crystal & space group & system & method & remark & result & observed \\
\hline
NbO4Ti & I-4m2 & - & WC & - & net magnetic moment μ 0.10 μB/atom & - \\
Cu3NaO2 & R-3m & P = 5 GPa & HSE06 & - & calculated Eg^dir 2.822 eV & - \\
MoO5Zr & Pmn2_1 & - & PBEsol & - & crystallographic density Dx 4.432 g/cc; average nearest-neighbor distance 1.882 Å; cell length a 3.829 Å; b 3.930 Å; unit-cell parameter c 13.30 Å; average of the 6 shortest interatomic distances from the Mo site 1.937 Å & - \\
NaS2Yb & R-3m & +2% axial strain in the [0001] direction & HSE06 & 4f levels left out & calculated VBM–CBM gap 3.26 eV & unstrained NaS2Yb (R-3m): band gap 2.7 eV (optical absorption) \\
InN7Sc4Y2 & R3m & +3% biaxial strain parallel to (11-20) & LDA & doubtful: the gap is so narrow that the bands may be crossed or inverted & calculated Eg^dir 0.668 eV & - \\
C3NbTaTi & P-3m1 & P-3m1 ordered phase, 33% dissimilar pairs & PBEsol & - & DOS within ~0.4 eV of EF 0.334 states/eV per atom & - \\
Cd6S4SeTe & P3m1 & - & LDA & - & formation enthalpy -0.57 eV atom⁻¹ & - \\
Nb2O8VW & Cmm2 & - & PBEsol & not the ground state & cell length a 6.729 Å; b 6.820 Å; unit-cell parameter c 5.779 Å; crystallographic density Dx 6.870 g/cc; average nearest-neighbor distance 1.965 Å & - \\